CaCN2 (R-3m): theory against experiment

Density. Calculations give 2.32 g/cm³ with optB86b-vdW, 2.32 g/cm³ with r²SCAN+rVV10, 2.3 g/cm³ with r²SCANh, 2.237 g/cm³ with DFT-PBE, 2.3 g/cm³ with DFT (r2SCAN), 2.332 g/cm³ with DFT-PBEsol, 2.28 g/cm³ with hybrid DFT (HSE06) and 2.31 g/cm³ with rev-vdW-DF2. Measurements give 2.29 g/cm³ (hexagonal, 298 K) and 2.3 g/cm³ (given as specific gravity).

Lattice constant c. Calculations give 14.83 Å with DFT (r2SCAN), 14.78 Å with DFT-PBEsol and 14.87 Å with DFT-PBE. Experiment gives 14.85 Å (CsCl2I type), 14.88 Å (F5_1 type) and 14.714 Å (diffraction).

Formation energy. Calculations give -0.957 eV/atom with PET-OMAD-S (machine-learned potential), -0.954 eV/atom with DFT-PBEsol, -1.185 eV/atom with DFT (LDA), -1.057 eV/atom with r²SCAN+rVV10, -1.025 eV/atom with DFT (r2SCAN), -0.903 eV/atom with MS2, -0.98 eV/atom with PET-OMat-S (machine-learned potential), -1.077 eV/atom with PET-MAD-S 1.6 (machine-learned potential), -0.909 eV/atom with RPA@r²SCAN, -1.004 eV/atom with optB86b-vdW, -1.022 eV/atom with r²SCANh, -0.989 eV/atom with MACE-MPA-0 (machine-learned potential), -0.899 eV/atom with hybrid DFT (HSE06) and -0.929 eV/atom with DFT-PBE. In the lab it is -350.6 kJ/mol, or -0.9084 eV/atom (formation enthalpy, F5_1, 298 K), -85 kcal/mol, or -0.921 eV/atom (formation enthalpy, 298 K) and -84 kcal/mol, or -0.911 eV/atom (formation enthalpy, 298 K).